When FePt3 (space group P4/mmm) (at 6 GPa) is calculated with PW91, the total magnetic moment per atom is 0.00 μB/atom. When FePt3 (disordered, Fm-3m) at ambient pressure is measured, the saturation moment per atom is 1 μB (disordered by plastic deformation, 24.9 at.% Fe). We ran DFT-PBEsol on CuFe2Co2Ni7 (space group P-4m2) (+3.38% [110]/[001] shear strain) and found that its mean nearest-neighbour (NN) spacing is 2.408 Å, its distance from copper to the closest atom in its first coordination shell is 2.449 Å and its d_max from Cu to its first coordination shell is 2.523 Å. When GeBi4Te7 (space group P-3m1) (-2.25% uniaxial strain along [1-100], other dimensions held) is calculated with rVV10 (remark: without LO-TO splitting), the highest phonon wavenumber at q = 0 (without LO–TO splitting) is 143 cm-1. We ran r2SCAN+D4 on dicesium telluride (space group Fm-3m) and found that its bulk modulus B_0 is 12 GPa. When a 2D form of Mo2S3Te (in-plane ε_xx = ε_yy = -3%) is calculated with DFT-PBE, the electron affinity (EA) is 3.81 eV. We ran DFT-PBEsol on HfWCo2 (space group P4/mmm) and found that its calculated bandgap energy is 0.00 eV. When InGaN2 (space group P-4m2) (uniaxial strain ε = +4.5% along [001]) is calculated with GW (G0W0@PBE), the calculated minimum vertical band gap is 0.705 eV. Experiment gives In0.5Ga0.5N (alloy, wurtzite, P63mc) a band gap of 1.75 eV (film, 295 K, optical absorption). We ran DFT-PBE on L11 PtCo and found that its total magnetic moment per atom is 1.07 μB/atom. In the lab, PtCo (tetragonal, P4/mmm) shows a saturation moment per atom of 1.18 μB. When Sr2HfTiO6 (space group P4/mcc) is calculated with SevenNet-0 (machine-learned potential), the mean atomic volume is 13.1 Å³ per atom. When high-temperature cubic Ni3Sn is calculated with DFT-PBE, the formation enthalpy is -0.14 eV/atom. In the lab, Ni3Sn (P63/mmc) shows a formation enthalpy of -93.8 kJ/mol. We ran PET-MAD-S 1.6+D3(BJ) (machine-learned potential) on YSc3In2N6 (space group Pmm2) and found that its mean atomic volume is 12.2 Å³ per atom. We ran PET-OMAD-S+D3(BJ) (machine-learned potential) on HfZrCl8 (space group P2) and found that its Voigt–Reuss–Hill shear modulus is 8.13 GPa and its VRH-averaged elastic modulus E is 20.37 GPa. We ran PET-MAD-S 1.6 (machine-learned potential) on Cu3PSb (space group Pmm2) (remark: doubtful: it relaxed to a cell whose proportions differ from the given one's by over 8%; without LO-TO splitting) and found that its highest phonon wavenumber at q = 0 (without LO–TO splitting) is 379 cm-1. We ran GW (G0W0@PBE) on Al4Te2SeS (space group P3m1) (at 1 GPa) and found that its calculated bandgap energy is 1.48 eV. We ran PET-MAD-S 1.6 (machine-learned potential) on YSc2InP4 (space group I4/mmm) (remark: without LO-TO splitting) and found that its highest phonon wavenumber at q = 0 (without LO–TO splitting) is 333 cm-1. When Hf3ZrO8 (space group P-42m) (under biaxial strain of +1% in the (001) plane, other dimensions fixed) is calculated with PW91, the calculated minimum vertical band gap is 4.360 eV. When B2 TiFe is calculated with DFT (r2SCAN), the formation enthalpy is -0.24 eV/atom. In experiments on it, the formation enthalpy is -45 kJ/mol (at 298 K, by solution calorimetry). We ran DFT (LDA) on AlInSb2 (space group P-4m2) (uniaxial strain ε = -0.75% along [001]) and found that its strain-induced change in total energy is 0.249 meV/atom and its σ_uniaxial (tensile > 0) is -0.331 GPa. We ran DFT-PBE on Ba2RuSnO6 (space group P4/mmm) and found that its N(E) within ~0.2 eV of E_F is 0.330 states/eV per atom, its degree of spin polarisation around E_F is -21.36 % and its maximum spin magnetic moment on a single atom is 1.294 μB. We ran DFT-PBEsol on Mg3CdZn2S6 (space group P3m1) and found that its bulk modulus B_0 is 64 GPa. When AuCr2RuO4 (space group C2/m) is calculated with MACE-MPA-0 (machine-learned potential) (remark: not the ground state), the bulk modulus B_0 is 164 GPa. We ran HSEsol on stannic fluoride (space group I4/mmm) and found that its calculated minimum vertical band gap is 5.283 eV. When 1T-chromium ditelluride is calculated with rSCAN (remark: doubtful: it includes the strain energy of another functional's geometry), the formation enthalpy is -0.34 eV/atom. When rock salt beryllium monoxide is calculated with PBE0, the calculated minimum vertical band gap is 11.08 eV. Measurements on BeO (wurtzite, P63mc) find a band gap of 10.5 eV (approximate value).